formula; symmetry; system; theory; remark; highest-frequency Γ mode without LO–TO splitting [1/cm]; measured
Sr2CuZn; R3m; +3.6% uniaxial strain along [11-20]; DFT-PBEsol; without LO-TO splitting; 177; -
TiReSn2S8; C2/m; -; DFT (r2SCAN); without LO-TO splitting; 362; -
TiTeH2; R-3m; in the HfTeH2 lattice; r²SCAN+rVV10; without LO-TO splitting; 1263; -
Sc4P3S; Cmmm; -; DFT-PBEsol; without LO-TO splitting; 350; -
SrNbNO2; I4cm; +1% strain applied along the [110] axis; DFT-PBEsol; without LO-TO splitting; 904; -
Na2RuO2Cl4; I4/mmm; -; DFT-PBEsol; without LO-TO splitting; 890; -
ordered HfGeSe0.5S0.5; P4mm; -; N12; without LO-TO splitting; 263; -
ScInN2; Pmn21; -; PET-OMAD-S (machine-learned potential); without LO-TO splitting; 612; -
ordered Mg0.4Cd0.6Te; I-4m2; -; r²SCAN+D4; without LO-TO splitting; 282; -
NiCu8; I4/mmm; -; GFN1-xTB (tight binding); without LO-TO splitting; 144; -
Pt4AgTiCu4; Pmmm; -; DFT (r2SCAN); without LO-TO splitting; 264; -
SrLa2SnO6; R-3; -1.5% strain applied along the [11-20] axis; DFT (r2SCAN); without LO-TO splitting; 631; -
cubic zirconia; -; -; DFT (r2SCAN); without LO-TO splitting; 574; ZrO2 (monoclinic, P21/c): highest zone-centre phonon 753 cm⁻¹ (powder, Raman spectroscopy)
BaInGa3; I-4m2; -; PET-MAD-S 1.6 (machine-learned potential); without LO-TO splitting; 200; -
B4PAsSb2; R3m; -; DFT-PBEsol; without LO-TO splitting; 759; -
Zn3MoO6; R3; +2% (0001) biaxial strain; DFT (r2SCAN); without LO-TO splitting; 848; -